Within PBE0@PBE, CdZn3S3Se (space group No. 156) is found to have a theoretical band gap of 3.21 eV. A 2D sheet of Zr3SnS8 was studied in DFT (r2SCAN), where its ionization energy equals 6.81 eV. ScAl3B2N6 (space group P3m1) was studied in DFT (PBE) (remark: doubtful: the result may have an error that comes from the set-up or the analysis), where its electron effective mass equals 1.86 electron masses. Within PBE+D3(BJ), VPt2Se4Te2 (space group No. 164) (at a pressure of 4 GPa) is found to have a lattice constant a of 3.770 Å, a lattice constant c of 14.96 Å, a density of 9.125 g/cm³, a mean distance to the nearest neighbour of 2.560 Å, a shortest distance from Se to its first shell of neighbours of 2.546 Å and a longest distance from Se to its first shell of neighbours of 2.550 Å. Within MACE-MPA-0 (machine-learned potential), Ba2TiRuO6 (space group P4/mmm) is found to have a formation energy of -2.55 eV per atom. Cu2GaInO4 (space group P-3m1) was studied in hybrid DFT (HSE06), where its theoretical band gap equals 1.84 eV. GdCo4P12 (space group No. 204) was studied in PBE+U, where its largest spin moment on one atom equals 6.990 μB. Within GFN1-xTB (tight binding), Al3InAs4 (space group No. 215) is found to have a volume of 22.6 Å³ per atom. GeSi3C4 (space group No. 8) ([001], [010] shear strain component = +4.5%) was studied in HSEsol, where its theoretical smallest direct gap equals 3.556 eV. In experiments on AlN (F-43m), the highest zone-centre phonon is 646 cm⁻¹ (film, infrared spectroscopic ellipsometry). AlN (space group No. 216) was studied in DFT (PBEsol) (remark: without LO-TO splitting), where its highest zone-center phonon equals 652 cm⁻¹. Cd6S3SeTe2 (space group No. 156) was studied in DFT-LDA, where its volume equals 27.0 Å³ per atom. Within DFT (PBEsol), BaSrHfTiO6 (space group No. 129) (-2.25% equibiaxial strain in (001), other strain components zero) (remark: doubtful) is found to have a hole mass (harmonic mean over directions) of 1.236 m_e. Cr3MoO12 (space group No. 99) was studied in PET-MAD-S 1.6 (machine-learned potential), where its volume equals 13.9 Å³ per atom. Within DFT (PBE), Ta2PSbS2 (space group No. 8) ([010], [100] shear strain component = +2.25%) is found to have a density of states within about 0.2 eV of the Fermi level of 0.333 states/eV per atom, an energy relative to the unstrained cell of 1.536 meV/atom and a shear stress of 1.159 GPa. TlInN2 (space group No. 156) was studied in PET-MAD-S 1.6 (machine-learned potential), where its elastic constant C44 equals 37.21 GPa. Within DFT (PBEsol), HfNbO4 (space group No. 4) is found to have a formation energy of -3.08 eV per atom.